crystal  space group  functional  result  observed
Sr3In2P4  Pnnm  a fit to the RPA's screening (on r2SCAN's bands)  inverse range of the dielectric screening 1.19 Å⁻¹  -
C$_{3}$O$_{3}$N$_{3}$Cl$_{3}$  Cmcm  r2SCAN+D4  E$_{latt}$ 100.8 kJ mol⁻¹; lattice energy without dispersion correction 57.7 kJ mol⁻¹  -
Li$_{6}$IrPt$_{2}$ intermetallic  R$\bar{3}$m  r²SCAN  density ρ 8.62 g/cm³; cohesive energy 3.50 eV atom⁻¹; DOS at the Fermi level 0.43 per eV per atom  -
NaLi$_{2}$Bi intermetallic  Fm$\bar{3}$m  HSEsol  ΔH$_{f}$ -0.60 eV atom⁻¹  -
BiSe (bismuth selenide)  I$\bar{4}$  r2SCAN+rVV10  mean atomic volume 32.9 A^3/atom  BiSe (Fm-3m): volume = 26.87 Å³/atom (diffraction)
NiNbF$_{6}$ (nickel niobium fluoride)  R$\bar{3}$  PBE  ΔH$_{f}$ -2.54 eV atom⁻¹  -
Cs$_{2}$AgAuCl$_{6}$ (cesium silver gold chloride)  P4/mbm  HSE06  theoretical band-gap energy 1.57 eV  -
Na$_{2}$CdO$_{2}$ (sodium cadmium oxide)  Pbcn  HSE06  theoretical E$_{g}$ (direct) 2.36 eV; density ρ 4.30 g/cm³; energy above the convex hull of competing phases 12 meV atom⁻¹  -
K$_{2}$Te$_{3}$ (potassium telluride)  Cmc2$_{1}$  r2SCAN+rVV10  bulk modulus K 17 GPa  -
LiCdFeF6  P-31c  r2SCAN+U  ΔH$_{f}$ -2.72 eV atom⁻¹  -
LiMnCrO$_{4}$ (lithium manganese chromium oxide)  Imma  r2SCAN+U  modulus of rigidity 78 GPa; elastic modulus (E) 197 GPa  -
MnIr$_{4}$ intermetallic  I4/m  r²SCAN  largest site-resolved magnetic moment 3.54 Bohr magnetons; saturation magnetisation μ_0M_s 0.00 T; abs((N_↑ − N_↓)/(N_↑ + N_↓)) at E$_{F}$ 0.0 %; energy change from FM to the most stable non-FM ordering -108.9 meV per magnetic atom  -